Calculated properties

hexagonal Pd$_{6}$SiC$_{2}$ (space group P-6), lattice parameters set to Ti$_{6}$SiC$_{2}$ values
functional: HSE06
average DOS within approximately ±0.2 eV of the Fermi level: 0.194 states/eV per atom

monoclinic Sn$_{2}$Ir$_{2}$SeS (space group Pc), +2.4% biaxial strain parallel to (010), zero out-of-plane strain
functional: HSE06
mean nearest-neighbour distance: 2.485 Å
shortest bond length from S to its first coordination sphere: 2.366 Å
maximum distance from S to its first-shell neighbors: 2.721 Å

monoclinic SnMnS$_{4}$ (space group P2/m), collinear AFM, moments changing sign from one (100) plane to the next
functional: BEEF-vdW
remark: doubtful: it includes the strain energy of another functional's geometry
energy relative to the FM-initialized state: 1.14 meV per Mn atom

TlNO2 (space group P3121), +2.4% biaxial strain in the (0001) plane, other dimensions held
functional: HSE06
calculated smallest valence-to-conduction band gap at the same k-point: 3.427 eV
E(ε) − E(0): 1.165 meV per atom
average in-plane stress (tensile positive): 0.831 GPa

SrNiGe2 (space group Cmcm), -2.4% biaxial strain in the (010) plane
functional: PET-OMat-S (machine-learned potential)
E(ε) − E(0): 8.080 meV per atom
average in-plane stress (tensile positive): -2.705 GPa

tetragonal InCo$_{6}$Sb (space group P4/mmm)
functional: r²SCAN
remark: doubtful
cell parameter a: 3.772 Å
c-axis length: 7.525 Å

monoclinic phosphorus pentachloride (PCl$_{5}$) (space group P2$_{1}$/c)
functional: LC-ωPBE
calculated smallest valence-to-conduction band gap at the same k-point: 9.649 eV

hexagonal BiIn$_{2}$Ni$_{3}$ (space group P6/mmm), +2.25% equibiaxial strain in (0001)
functional: OFR2
average DOS within approximately ±0.2 eV of the Fermi level: 0.737 states/eV per atom
E(ε) − E(0): 11.72 meV per atom
average in-plane stress (tensile positive): 4.453 GPa

rhombohedral Ni$_{3}$CoGeSi$_{3}$ (space group R3), +3% equibiaxial strain in (0001)
functional: SevenNet-l3i5 (machine-learned potential)
E(ε) − E(0): 12.13 meV per atom
average in-plane stress (tensile positive): 5.374 GPa

orthorhombic RhIrV$_{2}$ (space group Cmmm), applied [100]–[001] shear of +5.4%
functional: r²SCAN
mean nearest-neighbour distance: 2.460 Å
shortest bond length from Ir to its first coordination sphere: 2.583 Å
maximum distance from Ir to its first-shell neighbors: 2.912 Å

hexagonal Laves phase Mn2Co3Ge (space group P63/mmc), -1.5% biaxial strain in the (11-20) plane, other dimensions held
functional: r²SCAN+rVV10
average DOS within approximately ±0.4 eV of the Fermi level: 0.597 states/eV per atom
spin polarization ratio near the Fermi energy: -46.00 %
maximum atom-resolved spin moment: 3.829 Bohr magnetons

C7H8N2O2 (space group P-1)
functional: rVV10
remark: doubtful
m$_{h}$* (harmonic average over directions): 2.760 m_e

beta-MoB (space group Cmcm), -1.6% uniaxial strain along [010]
functional: GGA-PBEsol
E(ε) − E(0): 3.732 meV per atom
axial stress under uniaxial loading (tensile positive): -7.146 GPa

Mn3Si (space group P63/mmc)
functional: r²SCAN
remark: not the ground state; doubtful
orbital moment m$_{orb}$ of the most strongly magnetic element: -0.001 Bohr magnetons

tetragonal Ni$_{4}$FeMn$_{3}$ (space group P4/mmm)
functional: PET-OMat-S (machine-learned potential)
stiffness matrix element C44: 101.2 GPa
polycrystalline Poisson's ratio ν (Hill average): 0.330
longitudinal sound velocity v$_{l}$ (polycrystalline): 5.277 km/s
transverse elastic wave velocity in the polycrystal: 2.656 km/s
θ$_{D}$ from elastic constants: 387.2 K

monoclinic Ga$_{2}$In$_{2}$PAs$_{3}$ (space group Cc), ordered P1 structure with 58% unlike-atom pairs
functional: PET-MAD-S 1.6 (machine-learned potential)
energy per atom referenced to the Cmm2 atomic arrangement: 4.900 meV per atom

tetragonal Cu$_{4}$Al$_{3}$ (space group I4/mmm), uniaxial strain ε = -0.5% along [001]
functional: r²SCAN
cell parameter a: 3.107 Å
c-axis length: 18.54 Å
density: 6.220 g/cm³
mean nearest-neighbour distance: 2.515 Å
shortest bond length from Al to its first coordination sphere: 2.498 Å
maximum distance from Al to its first-shell neighbors: 3.107 Å
lab value: unstrained Cu4Al3 (ζ): density = 5.6 g/cm³

In2BSbAs2 (space group Imm2)
functional: revTPSS
average DOS within approximately ±0.2 eV of the Fermi level: 0.136 states/eV per atom

tetragonal WHg$_{3}$N$_{4}$ (space group I-42m), uniaxial strain ε = +1% along [001]
functional: r²SCAN
E(ε) − E(0): 0.285 meV per atom
axial stress under uniaxial loading (tensile positive): 0.605 GPa

tetragonal indium monotelluride, uniaxial strain ε = +0.8% along [001]
functional: BEEF-vdW
remark: doubtful: the gap is so narrow that the bands may be crossed or inverted
calculated smallest valence-to-conduction band gap at the same k-point: 0.300 eV
lab value: unstrained InTe (tetragonal TlSe-type, I4/mcm): band gap = 0.4 eV (77 K, scanning tunnelling spectroscopy)

orthorhombic NiTiSc (space group Pnma)
functional: GGA-PBEsol
lowest zone-center optical phonon frequency (negative if imaginary): 105.2 cm⁻¹

Re3Pt12Ni (space group P4/mmm)
functional: PET-OMat-S (machine-learned potential)
formation energy: 0.02 eV/atom

tetragonal Sn$_{4}$LiKBr$_{10}$ (space group I422)
functional: optB88-vdW
remark: doubtful
m$_{h}$* (harmonic average over directions): 1.360 m_e

ZnAuSb (space group P63mc)
functional: GGA-PBEsol
cell parameter a: 4.309 Å
c-axis length: 7.952 Å
density: 9.977 g/cm³
mean nearest-neighbour distance: 2.666 Å
shortest bond length from Zn to its first coordination sphere: 2.631 Å
maximum distance from Zn to its first-shell neighbors: 2.631 Å